First-principles data

* Al6 Co1 Cu3 (P3m1, No. 156): EAM (force field) average volume per atom 15.8 Å³/atom
* Ni2 Pd2 Pt4 Zn1 (Imm2, No. 44): PET-OMat-S (machine-learned potential) average volume per atom 14.3 Å³/atom
* Hg5 Se4 Te1 (R3m, No. 160): AM05 average volume per atom 31.3 Å³/atom
* 4H-Ge, uniaxial [0001] strain of +2%: PET-MAD-S 1.6 (machine-learned potential) average volume per atom 23.3 Å³/atom; vs experiment: unstrained Ge (Fd-3m): volume = 22.63 Å³/atom (diffraction)